K4ZnP2 (R-3m)
functional: DFT-PBE
remark: without LO-TO splitting
top optical phonon: 395 cm⁻¹
measured: highest zone-centre phonon 415 cm⁻¹ (powder, far-infrared absorption)